HSE gives K6O2S (space group P-31m) a V/N of 30.8 Å^3/atom.
DFT-LDA predicts that RbTlS (space group P3m1) has a V/N of 31.0 Å^3/atom.
HSE predicts that LaAuSO2 (space group P21) (-3.6% biaxial strain in the (001) plane) has a V/N of 19.5 Å^3/atom.
vdW-DF3-opt2 gives BaZn2GeGa (space group I4mm) a V/N of 21.5 Å^3/atom.
PET-OMAD-S (machine-learned potential) gives YRuAl (space group P-6m2) a V/N of 19.1 Å^3/atom.
PET-OMat-S+D3(BJ) (machine-learned potential) gives ordered In0.5Ga0.5S (space group R3m) (ε_[0001] = +1%, uniaxial) a V/N of 23.9 Å^3/atom.
r2SCAN+D3(BJ) predicts that FrAgS (space group Cmcm) has a V/N of 34.3 Å^3/atom.
MACE-MPA-0 (machine-learned potential) predicts that ZnCdHg3STe4 (space group Cm) has a V/N of 33.3 Å^3/atom.
DFT-LDA gives YPt (space group P63/mmc) a V/N of 22.2 Å^3/atom.
BEEF-vdW predicts that Ca2InNi2 (space group Immm) has a V/N of 21.8 Å^3/atom.
PET-OMat-S (machine-learned potential) gives Sr4GeSI2 (space group P2/m) a V/N of 36.2 Å^3/atom.
HSE predicts that Nb2Si (space group I4/mcm) has a V/N of 16.1 Å^3/atom.
DFT-LDA predicts that delta′-NbN (space group P63/mmc) (at 2.5 GPa) has a V/N of 10.2 Å^3/atom. As measured, NbN (P63/mmc) at ambient pressure has a volume of 10.55 Å³/atom (diffraction).
HISS+SOC gives LaRu2GeP (space group I4mm) a V/N of 17.5 Å^3/atom.
r²SCAN gives InFeF6 (space group P-1) a V/N of 13.6 Å^3/atom.
GGA-PBEsol predicts that BaAlSiF (space group P4/nmm) has a V/N of 21.1 Å^3/atom.